Calculated properties

We ran r2SCAN on BaAg₂GeS₄ [I222] and found that its volume is 24 Å^3/atom. In experiments on BaAg2GeS4 (I-42m), the volume is 23.36 Å³/atom (diffraction).

When the (0001) surface plane of GeTe [R3̄m] is calculated with r²SCAN+rVV10, the ionization potential (IP) is 4.2 eV.

We ran HSE06 on the calcium aluminum tin nitride CaAlSnN₃ [Pmc2₁] and found that its theoretical band gap including spin-orbit coupling is 2.60 eV and its energy above the lowest-energy combination of other phases is 35 meV atom⁻¹.

When pyrochlore Y₂Ge₂O₇ [Fd3̄m] is calculated with PBEsol, the mass per unit volume is 5.94 g/cm³ and the energy above the lowest-energy combination of other phases is -58 meV atom⁻¹.

When intermetallic FeCu₂Al₇ [P4/mnc] is calculated with r2SCAN, the modulus of rigidity (G) is 80 GPa and the tensile modulus is 196 GPa.

When the lanthanum palladium silicide La₂Pd₅Si₂ [P4/mmm] is calculated with r2SCAN, the total magnetic moment per atom is 0.0 μ_B/atom.

We ran r²SCAN+U on CsCu3Co4Mn2O12 [P-1] and found that its formation enthalpy is -1.4 eV/atom.

We ran HSE06+D3 on TiMo₂O₇F₂ [C2/c] and found that its theoretical lowest direct bandgap is 3.10 eV, its theoretical band gap including spin-orbit coupling is 3.04 eV, its mass per unit volume is 4.21 g/cm³ and its energy above the lowest-energy combination of other phases is 74 meV atom⁻¹.

When ordered CoSe₀.₃₇₅S₁.₆₂₅ [Pm] is calculated with r2SCAN, the mass per unit volume is 5.20 g/cm³, the energy above the lowest-energy combination of other phases is 21 meV atom⁻¹, the cohesive energy of the solid is 3.91 eV/atom and the N(EF) is 0.32 per eV per atom.

We ran r2SCAN on Sr26Zn12HfO40 [Cm] and found that its bulk modulus B0 is 92 GPa.

When ordered Sr₀.₅Ca₀.₅O [I4̄2d] is calculated with r2SCAN, the formation enthalpy is -2.9 eV/atom.

When In16Sn16O55Se [P-43m] is calculated with r2SCAN, the mass per unit volume is 7.14 g/cm³, the energy above the lowest-energy combination of other phases is 110 meV atom⁻¹ and the cohesive energy of the solid is 4.56 eV/atom.

When Ta₃VOs₄Ir₄Zn₄ [P4̄3m] is calculated with r2SCAN, the modulus of rigidity (G) is 133 GPa and the tensile modulus is 345 GPa.

When GaNbO4 [C2/m] is calculated with the study of doping limits (r²SCAN, against HSE06's band edges), the n-type pinning energy below the CBM is 0.34 eV.

We ran r2SCAN on intermetallic Cu₂NiAl [P4mm] and found that its bulk modulus B0 is 169 GPa.

When GdNi7O12 [Im-3] is calculated with r2SCAN, the formation enthalpy is -1.4 eV/atom.